First-principles data

Q: What does PBEsol give for theta-Al2O3?
A: The mean atomic volume is 9 A^3/atom.
Measurements on Al2O3 (C2/m) find a volume of 9.37 Å³/atom (diffraction).

Q: What does r2SCAN give for Mg3 S1 Te2 (Imm2, No. 44)?
A: The mean atomic volume is 30 A^3/atom.

Q: What does rigid-ion Morse (force field) give for Cu2 O2 Sr1 (I4_1/amd, No. 141) (remark: doubtful: it relaxed to a cell whose proportions differ from the given one's by over 8%)?
A: The mean atomic volume is 14 A^3/atom.

Q: What does PBEsol give for Ag1 Al1 Pd2 (P4/mmm, No. 123)?
A: The mean atomic volume is 15 A^3/atom.